First-principles data

| Compound | Space group | observed | Theory | Result |
|---|---|---|---|---|
| FeV2O6 | C2/c | - | r²SCAN+U | magnetic moment per atom 0.00 μB/atom |
| InOCl | C2/m | - | HSEsol | V/N 18.6 Å3/atom |
| KLi$_{2}$P | Pmmn | - | G0W0 from r²SCAN, before the exciton | computed G0W0 band gap without excitonic effects 2.21 eV |
| Ra2MgCl6 | P21/c | - | HSE06 | computed min. direct gap 6.55 eV |
| YFeO$_{4}$ | I4$_{1}$/amd | - | PBE | magnetic moment per atom 0.00 μB/atom |
| BiPO$_{4}$ | I4$_{1}$/amd | BiPO4 (monoclinic, P21/c): formation enthalpy = -1173 kJ/mol | r²SCAN+rVV10 | ΔH$_{f}$ -2.11 eV/atom |
| MgScGaO4 | R3m | - | HSE06 | computed bandgap 5.01 eV |
| Mg$_{5}$Mn$_{2}$O$_{8}$ | Immm | - | PBE+U | crystal density 3.81 g cm⁻³ |
| MgGeP$_{2}$ | I$\bar{4}$2d | MgGeP2 (sphalerite, F-43m): band gap = 2.0 eV | HSE06 | computed bandgap 2.10 eV |
| MnFeAlO$_{4}$ | Imma | - | r²SCAN+U | ΔH$_{f}$ -2.36 eV/atom |
| Y$_{4}$Co$_{5}$ | Amm2 | - | PBE | ΔH$_{f}$ -0.18 eV/atom |
| geikielite (MgTiO$_{3}$) | - | volume = 10.26 Å³/atom (diffraction) | r²SCAN+U | V/N 10.3 Å3/atom |